DFT results

tetragonal Mg3NbIr4 [P4/mmm] / mBEEF / N(E) within ~0.4 eV of E_F 0.262 states/eV per atom
tetragonal RbSnTe2 [I4/mcm] / SevenNet-l3i5 (machine-learned potential) / ΔE_f -0.58 eV atom⁻¹
rhombohedral As2S2Se [R3m], +1% biaxial strain in the (0001) plane, other dimensions held / HSE06+D3 / average nearest-neighbor distance 2.561 angstrom / minimum first-shell coordination distance d_min of Se 2.578 angstrom / largest Se–ligand distance in the first coordination shell 2.578 angstrom
orthorhombic TiNb3C4 [Pmm2] / vdW-DF3-opt1 / V/N 11.7 Å3/atom
orthorhombic Ge2C3 [Imma] / GFN1-xTB (tight binding) / calculated bandgap 0.00 eV
C7H10O5 [P21], at 3 GPa / rVV10 (remark: doubtful) / hole effective mass (harmonic mean over directions) 6.257 mₑ
Mo6Co7 [R-3m] / SevenNet-0 (machine-learned potential) / V/N 12.8 Å3/atom [experimental value: volume 12.90 Å³/atom (diffraction)]
orthorhombic Mg2RhIn [Cmcm] / r2SCAN / largest Mg–ligand distance in the first coordination shell 3.066 angstrom
Ga7N5P2 [I-4m2], -1% uniaxial strain along [001] / r2SCAN / V/N 13.6 Å3/atom
Pb2CdSnSe2S2 [Pm], +0.8% biaxial strain in the (100) plane / r2SCAN / calculated bandgap 0.00 eV
monoclinic Rh2NiSe6 [C2/m] / PET-OMat-S (machine-learned potential) (remark: without LO-TO splitting) / highest-frequency Γ mode without LO–TO splitting 239 cm^-1
rhombohedral Mg4ZnS5 [R3m], +1.5% uniaxial strain along [11-20], other dimensions held / r2SCAN / electron effective mass m* 0.27 mₑ
Co2WSi3 [P-4m2] / MACE-MPA-0 (machine-learned potential) / C44 82.29 GPa / ν_VRH 0.329 / polycrystalline longitudinal sound velocity 6.193 km s⁻¹ / isotropic aggregate V_S 3.127 km s⁻¹ / elastic Debye temperature θ_D 435.3 K
tetragonal TaPt6Ga [P4/mmm] / LAK (remark: doubtful: it includes the strain energy of another functional's geometry) / ΔE_f -0.61 eV atom⁻¹
Co2Pt4AuNi [P4mm] / PBEsol / ΔE_f -0.04 eV atom⁻¹
Ga2CS [I-42d] / HSEsol / calculated bandgap 2.40 eV
tetragonal LuSb2O4Cl [P4/mmm] / SevenNet-l3i5 (machine-learned potential) / lowest zone-centre optic mode frequency (negative when imaginary) 64.02 cm^-1
tetragonal Ru4ZnGa5 [P4/mmm] / r2SCAN (remark: doubtful) / Hill shear modulus 78.25 GPa / Hill-averaged Young's modulus 205.5 GPa / C44 72.44 GPa / ν_VRH 0.313 / polycrystalline longitudinal sound velocity 5.395 km s⁻¹ / isotropic aggregate V_S 2.813 km s⁻¹
monoclinic MnIrO4 [P2_1] / rVV10 / ΔE_f -1.21 eV atom⁻¹
Sc8Se3 [R-3m] / r²SCAN+rVV10 / N(E) within ~0.4 eV of E_F 1.052 states/eV per atom
CaZnO2 [Pmmn], -2.4% biaxial strain in the (001) plane / PBEsol / unit-cell parameter a 3.097 angstrom / cell length b 4.538 angstrom / c-axis lattice parameter 6.392 angstrom / calculated density 5.082 g/cc / average nearest-neighbor distance 2.155 angstrom / minimum first-shell coordination distance d_min of Zn 2.084 angstrom
LuNiGa5 [P4/mmm] / HSE06 / lowest zone-centre optic mode frequency (negative when imaginary) 88.28 cm^-1
tetragonal Nb5Ir4Pd [P4/mmm], -2% uniaxial strain along [001] / PBEsol / N(E) within ~0.2 eV of E_F 0.803 states/eV per atom / strain energy E_s 6.930 meV per atom / uniaxial stress (tension positive) -6.838 GPa
orthorhombic ZnSiN2, +3% shear strain between [001] and [100] / r2SCAN / calculated E_g (direct) 4.165 eV
Cu3PSe4 [I-42m] / vdW-DF / V/N 23.5 Å3/atom [experimental value: Cu3PSe4 (Pmn21): volume 20.45 Å³/atom (diffraction)]
orthorhombic In5PAs4 [Imm2] / MACE-MPA-0 (machine-learned potential) / elastic Debye temperature θ_D 225.0 K
cubic YTiCl6 [Fm-3m] / SevenNet-l3i5 (machine-learned potential) (remark: without LO-TO splitting) / highest-frequency Γ mode without LO–TO splitting 352 cm^-1
trigonal Mg2HgCdSe4 [P3] / SCAN (remark: doubtful: it includes the strain energy of another functional's geometry) / ΔE_f -0.93 eV atom⁻¹
NaAu3ZrSe2S2 [Cmm2], on the lattice of NaAg3ZrSe2S2 / PBEsol / median photon energy hν for optical transitions 3.177 eV
WMoIr2Co4 [Amm2], +0.5% biaxial strain in the (001) plane / r2SCAN / net magnetization 0.43 μB/atom
orthorhombic TaRh2Co [Ama2] / r2SCAN / ΔE_f -0.40 eV atom⁻¹
orthorhombic Ag2MgI4 [Cmmm] / PBEsol / Hill shear modulus 8.47 GPa / Hill-averaged Young's modulus 23.27 GPa / ν_VRH 0.374 / polycrystalline longitudinal sound velocity 2.696 km s⁻¹ / isotropic aggregate V_S 1.208 km s⁻¹